First-principles data

When Ti3Tc2Zn [P4/mmm, #123] is calculated with r2SCAN, the magnetic moment is 0.0 μB per atom.
When the (110) surface of MnFe3Al4 [I4/mmm] (slab: large) is calculated with r2SCAN, the adsorption energy of H by r2SCAN is -0.482 eV, the adsorption energy of CO by r2SCAN is -2.13 eV and the adsorption energy of H less that of CO by r2SCAN is 1.65 eV.
When L21 Fe2TiSi (temperature: 300, doping: 20) is calculated with a constant relaxation time in r2SCAN, the Seebeck coefficient with 10²⁰ electrons per cm³ at 300 K from the bands alone is -370 μV/K and the Seebeck coefficient with 10²⁰ holes per cm³ at 300 K from the bands alone is 145 μV/K.
We ran HSE06 on ordered Mg0.4Cd0.2Zn0.4S [I-4m2, #119] and found that its theoretical least direct gap is 3.38 eV and its theoretical band gap with spin-orbit coupling is 3.36 eV.
We ran r2SCAN+rVV10 on orthorhombic CuGeO3 [Pmma, #51] and found that its formation energy is -1.4 eV per atom.
When IrTa9S20 [P-1, #2] is calculated with r2SCAN+rVV10, the formation energy is -1.1 eV per atom.
We ran r2SCAN on the (11-22) surface of BaSnTeO6 [P312] and found that its surface energy is 0.9 J/m².
We ran r2SCAN on a neutral Fe vacancy in Fe6Ga2Al [C2/m] and found that its change of the net moment by a vacancy is -2.2 μB.
We ran HSE06 on chalcopyrite AgAlS2 and found that its theoretical least direct gap is 3.19 eV. In experiments on AgAlS2 (I-42d), the band gap is 3.13 eV (single crystal, room-temperature gap).
We ran r2SCAN on a (10-12) slab of double hexagonal close-packed La and found that its surface energy is 0.8 J/m².
We ran r2SCAN on YNiO3 [Pnma, #62] and found that its theoretical band gap is 0.2 eV.
When a neutral N-site vacancy (VN) in Ca2GaSnN [P21/m, #11] (N-rich) is calculated with r2SCAN, the formation energy is 1.6 eV.
We ran r2SCAN on a (11-20) slab of SrCu2GeS4 [P3221, #154] (remark: may be polar) and found that its surface energy is 0.6 J/m².
When SrMg2O3 [Immm, #71] is calculated with r2SCAN, the bulk modulus is 123 GPa.
When Ba2ZrSnO6 [Fm-3m, #225] is calculated with HSE06, the volume is 14 Å³ per atom.
We ran r2SCAN0 on Na3LuF6 [R3, #146] and found that its formation energy is -3.6 eV per atom.
When Ba12Pd5Cu [C2/m, #12] is calculated with r2SCAN+rVV10, the formation energy is -0.3 eV per atom.
We ran r2SCAN+rVV10 on Ag2SiSe3 [Cmc21] and found that its density is 5.50 g/cm³, its energy above competing phases is 40 meV/atom and its cohesive energy is 3.50 eV/atom.
We ran r2SCAN on a S interstitial (S_i) in Zr4CuN2 [Cmcm, #63] and found that its change of the cell's net moment with one S atom added is 0.00 μB.
When a (001) slab of ScHf4TaGe4 [P4/m, #83] (slab: large) is calculated with RPBE, the adsorption energy of OH by RPBE is -2.312 eV.
When V5Al4 [I4/mmm, #139] is calculated with r2SCAN, the largest atomic moment is 0.93 μB, the magnetisation is 0.00 T, the size of the spin polarisation at Fermi level is 0.00 % and the lead of parallel spins over the best other order is -7 meV per magnetic atom.
When a (110) slab of Ti6Ir7Ga16 [Fm-3m, #225] is calculated with r2SCAN, the surface energy is 1.4 J/m².
When the (0001) surface of SrAgSb [P63/mmc] is calculated with r2SCAN, the surface energy is 0.8 J/m².
We ran RPBE on a (11-2) slab of Gd5Ru2O12 [C2/m, #12] and found that its adsorption energy of H by RPBE is -0.62 eV, its adsorption energy of CH3 by RPBE is 0.75 eV and its adsorption energy of H less that of CH3 by RPBE is -1.37 eV.
We ran r2SCAN on Sr3La4O9 [Cc, #9] and found that its density is 6.13 g/cm³, its energy above competing phases is 38 meV/atom and its cohesive energy is 6.30 eV/atom.
When TmMgIn [P-62m, #189] is calculated with r2SCAN, the shear modulus is 47 GPa and the Young's modulus is 111 GPa.
When W2P3 [C2/m, #12] is calculated with r2SCAN, the formation energy is -0.4 eV per atom.
When Gd8Lu7GaO24 [P-1, #2] is calculated with r2SCAN, the volume is 13 Å³ per atom.
We ran HSE06+D3 on Sb2OSe2 [C2/m, #12] and found that its theoretical band gap is 1.2 eV.
When a (100) slab of B2 YMg [Pm-3m, #221] is calculated with r2SCAN, the surface energy is 1.0 J/m².
We ran HSE06+D3 on PbGeS2 [Pmc21] and found that its magnetic moment is 0.0 μB per atom.
We ran r2SCAN+rVV10 on a (310) slab of Ce3TlO [Pm-3m, #221] and found that its surface energy is 1.2 J/m².